{"formula": "Bi2Cu(SeO3)4", "sg": "#14", "xc": "r2SCAN and HSE06", "static dielectric constant": 16.0}
{"formula": "Cd4ZnSe5", "sg": "R3m", "xc": "r2SCAN+rVV10 and r2SCAN", "strongest Raman line [cm-1]": 131, "strongest Raman line percent of area": 24, "strongest Raman line efficiency [×10⁻⁹ per cm per sr]": 55, "total Raman efficiency [×10⁻⁹ per cm per sr]": 230, "mean electronic permittivity": 6.55}
{"formula": "perovskite LaRhO3", "xc": "r2SCAN", "band gap's slope at 300 K (by thermal expansion) [meV/K]": 0.11, "band gap's zero point shift (by thermal expansion) [meV]": 3, "band gap's shift at 300 K (by thermal expansion) [meV]": 30}
{"formula": "CdBeS2", "sg": "Pna21", "xc": "r2SCAN", "mean phonon frequency (Cd) [cm-1]": 103, "mean phonon frequency (Be) [cm-1]": 469, "mean phonon frequency (S) [cm-1]": 269}
{"formula": "Ca3InP3", "sg": "#62", "xc": "HSE06 + spin-orbit coupling", "undoped conductivity over relaxation time (900 K) [×10¹⁸ per Ω m s]": 0.00020}
{"formula": "ε-InSe", "sg": "P-6m2", "case": "In 3d5/2 core level", "xc": "HSE06", "binding energy from the valence band top [eV]": 441.77}
{"formula": "In7RhGeO8", "sg": "F-43m", "xc": "r2SCAN", "remark": "signs depend on the cell's orientation", "piezoelectric strain coefficient (d14) [pC/N]": -12.3}
{"formula": "BiNbO4", "sg": "#88", "xc": "r2SCAN", "remark": "without LO-TO splitting", "highest zone-center phonon frequency [cm⁻¹]": 785, "observed": "BiNbO4 (Pnna): highest zone-centre phonon = 894 cm⁻¹ (powder, Raman scattering at room temperature)"}